Computed values

Task: estimate the r²SCAN result for Cs2ThBr6 in Fm-3m, cubic.
Answer: electronic permittivity by r2SCAN 3.09

Task: estimate the HSE result for CsAgMnO3 in P2_1/m, monoclinic.
Answer: calculated band gap 3.1 eV

Task: estimate the r²SCAN result for SrAuBi in P6_3mc, hexagonal.
Answer: formation energy -0.8 eV/atom

Q: What does r²SCAN give for LiTl2CuS2 in P-4m2?
A: The formation energy is -0.7 eV/atom.

Task: estimate the r²SCAN result for BaAg2Hg2S4 in P4/nbm, tetragonal.
Answer: density 5.74 g/cm³, energy above competing phases 12 meV/atom and cohesive energy 2.98 eV/atom

Q: What does r²SCAN give for NaMn4AsSe3 in Pmm2, orthorhombic?
A: The volume is 27 Å³/atom.

Q: What does r²SCAN+U give for Na4Co5O9 in C2/m?
A: The formation energy is -1.4 eV/atom.

As measured, CsLiMoO4 (F-43m) has an optical gap of 4.2 eV (single crystal, optical absorption edge).
Task: estimate the r²SCANh result for CsLiMoO4 in Cc, monoclinic.
Answer: calculated band gap 5.9 eV

Task: estimate the r²SCAN result for Mn6Be7 in R-3m, rhombohedral.
Answer: density 5.01 g/cm³, energy above competing phases 85 meV/atom, cohesive energy 3.64 eV/atom and states at Fermi level 0.30 per eV per atom

Task: estimate the HSE result for Li2(OH)Cl in Cmcm, orthorhombic.
Answer: calculated band gap 7.1 eV

Measurements on Ba3AlP3 (Cmce) find a volume of 30.23 Å³/atom (200 K, diffraction).
Q: What does r²SCAN+rVV10 give for Ba3AlP3 in Cmce, orthorhombic?
A: The volume is 30 Å³/atom.

Task: estimate the r²SCAN+U fit to orders, mean field result for MgNiO2 in P4/mmm, tetragonal (transition: Néel).
Answer: mean-field Néel temperature by the fit to orders 490 K

Task: estimate the DD-r²SCANH with spin-orbit coupling result for InAlO3 in P6_3/mmc, hexagonal.
Answer: calculated band gap 5.4 eV

Q: What does r²SCAN+rVV10 give for K2PdAs2 in Cmcm?
A: The volume is 27 Å³/atom.

Task: estimate the r²SCAN result for BeB2C2 in P3m1, trigonal.
Answer: density 2.25 g/cm³, cohesive energy 6.27 eV/atom and states at Fermi level 0.09 per eV per atom

Q: What does GW (G0W0@HSE06) give for La3NF6 in Imm2, orthorhombic?
A: The calculated band gap is 5.2 eV.

Q: What does r²SCAN+U give for La4Cr2O4I9 in C2/m?
A: The volume is 33 Å³/atom.

Q: What does r²SCAN give for BaSrPb2O6 in P21/m?
A: The net magnetic moment is 0.0 μB/atom.

Task: estimate the r²SCAN+U result for MnO(OH) in P1, triclinic.
Answer: largest atomic moment 3.34 μB, magnetisation 0.00 T and lead of parallel spins over the best other order -3 meV per magnetic atom

Q: What does r²SCAN give for LiLaTiO4 in Ama2, orthorhombic?
A: The formation energy is -3.3 eV/atom.

Q: What does r²SCAN give for ZrCo2Ge2 in I4/mmm?
A: The volume is 14 Å³/atom.

Task: estimate the r²SCAN result for ThCu2 in P6/mmm, hexagonal.
Answer: net magnetic moment 0.0 μB/atom

Task: estimate the GGA-PBE result for Ce2PtIn8 in P4/mmm, tetragonal.
Answer: formation energy -0.5 eV/atom

Q: What does r²SCAN give for FeZr2S4 in Cm, monoclinic?
A: The volume is 20 Å³/atom.